{"compound": "Y₂TiPd₆", "space_group": "P6/mmm", "method": "PBEsol", "mean atomic volume [Å^3/atom]": 17.6}
{"compound": "AgLaO₂", "space_group": "R3̄m", "method": "PBEsol", "mean atomic volume [Å^3/atom]": 18.9}
{"compound": "In₃Ga₂As₅", "space_group": "C2", "system": "+2.4% biaxial strain in the (100) plane", "method": "r2SCAN", "mean atomic volume [Å^3/atom]": 26.7}
{"compound": "LaPt₂Al₂", "space_group": "P4/nmm", "method": "PBEsol", "mean atomic volume [Å^3/atom]": 19.1}
{"compound": "Ti₆MoCu", "space_group": "Cmmm", "method": "PBEsol", "remark": "doubtful: it relaxed to a cell whose proportions differ from the given one's by over 8%", "mean atomic volume [Å^3/atom]": 15.6}
{"compound": "Ti₂AlC MAX phase", "space_group": "P6₃/mmc", "system": "-2% uniaxial strain along [0001]", "method": "SevenNet-l3i5 (machine-learned potential)", "mean atomic volume [Å^3/atom]": 13.8}
{"compound": "Co₄ZnSi₃", "space_group": "R3", "system": "-0.8% biaxial strain in the (0001) plane", "method": "r2SCAN", "mean atomic volume [Å^3/atom]": 10.9}
{"compound": "beta-NbPt₃", "system": "-2.4% biaxial strain in the (010) plane", "method": "r2SCAN", "mean atomic volume [Å^3/atom]": 15.3, "expt.": "unstrained NbPt3 (P21/m): volume = 15.35 Å³/atom (diffraction)"}
{"compound": "CaCu2O3", "space_group": "Pmmn", "system": "+3% uniaxial strain along [100]", "method": "PBEsol", "mean atomic volume [Å^3/atom]": 12.2}
{"compound": "Ca2Co2N3", "space_group": "C2/m", "method": "PBEsol", "mean atomic volume [Å^3/atom]": 12.2}
{"compound": "MgHg₂SSe₂", "space_group": "Cmc2₁", "method": "PBEsol", "mean atomic volume [Å^3/atom]": 26.7}
{"compound": "Cs₂NaRhF₆", "space_group": "Fm3̄m", "method": "SG4", "mean atomic volume [Å^3/atom]": 16.7}
{"compound": "CSe₂", "space_group": "P4₂/mnm", "system": "at 1 GPa", "method": "LDA", "mean atomic volume [Å^3/atom]": 24.5}
{"compound": "AuPd2AgSn2", "space_group": "P3m1", "method": "HSE06", "mean atomic volume [Å^3/atom]": 18.0}
{"compound": "Au2HgGeS4", "space_group": "Pmn21", "method": "HSE06", "mean atomic volume [Å^3/atom]": 24.4}
{"compound": "L12 PtCo₃", "system": "-2.4% biaxial strain in the (110) plane", "method": "LDA", "mean atomic volume [Å^3/atom]": 11.0}
{"compound": "W5V2", "space_group": "I4/mmm", "method": "PBEsol", "mean atomic volume [Å^3/atom]": 15.0}
{"compound": "Co₂PtPd", "space_group": "P4/mmm", "method": "SevenNet-l3i5 (machine-learned potential)", "mean atomic volume [Å^3/atom]": 13.5}
{"compound": "Ag₂CoAl₃", "space_group": "P3m1", "method": "r2SCAN", "mean atomic volume [Å^3/atom]": 15.3}
{"compound": "L21 Ni₂CuSn", "method": "HSE06", "mean atomic volume [Å^3/atom]": 13.0, "expt.": "volume = 13.05 Å³/atom (diffraction)"}
{"compound": "K₂MgCoH₆", "space_group": "P3̄m1", "method": "HSE06", "mean atomic volume [Å^3/atom]": 14.3}
{"compound": "TaNbO4", "space_group": "Pmn21", "system": "at 5 GPa", "method": "PBEsol", "mean atomic volume [Å^3/atom]": 11.5}
{"compound": "Sc4N2Te3", "space_group": "Pnma", "method": "HSE06", "mean atomic volume [Å^3/atom]": 22.5}
{"compound": "NiAs-type ScTe", "system": "-2.4% uniaxial strain along [11-20]", "method": "MS2", "mean atomic volume [Å^3/atom]": 25.0}